Computed values

## Zn$_{2}$PI in P3m1
DFT-PBEsol results
mean atomic volume: 25.1 A^3/atom

## LaCo$_{2}$Ni$_{2}$Zn in Ama2
PET-OMat-S (machine-learned potential) results
mean atomic volume: 14.9 A^3/atom

## CsKTl$_{2}$O$_{2}$ in P-1
MACE-MPA-0+D3(BJ) (machine-learned potential) results
mean atomic volume: 25.5 A^3/atom

## InGaAl8P10 in Pm
DFT (r2SCAN) results
mean atomic volume: 20.9 A^3/atom

## Sr3Zn6SbAs5 in P31m
PW91 results
mean atomic volume: 23.9 A^3/atom

## RbMgCl$_{3}$ in P6$_{3}$/mmc
DFT-PBE results
mean atomic volume: 28.2 A^3/atom

## Al$_{5}$InGa$_{2}$P$_{2}$As$_{6}$ in Pm
DFT-PBE results
mean atomic volume: 23.9 A^3/atom

## Al$_{5}$PAs$_{4}$ in Imm2
PET-OMat-S (machine-learned potential) results
mean atomic volume: 23.0 A^3/atom

## VGeSi in F222
MACE-MPA-0 (machine-learned potential) results
mean atomic volume: 13.6 A^3/atom

## MgY$_{2}$NiCu in Cmmm
PET-OMat-S (machine-learned potential) results
mean atomic volume: 21.0 A^3/atom

## rock salt ZrN
DFT-PBE results
mean atomic volume: 12.0 A^3/atom
experiment: volume 11.99 Å³/atom (diffraction)

## ZrCo$_{6}$Ge$_{6}$ in P6/mmm
PET-OMat-S (machine-learned potential) results
mean atomic volume: 13.3 A^3/atom
experiment: volume 13.32 Å³/atom (diffraction)